CsNbN2 (Fd-3m, cubic) by DFT-HSE06 -> atomic volume 21.8 Å³ per atom
2H-barium cobaltate by r2SCAN+U -> atomic volume 13.2 Å³ per atom; vs lab value: BaCoO3 (P-6m2): volume 13.11 Å³/atom (diffraction)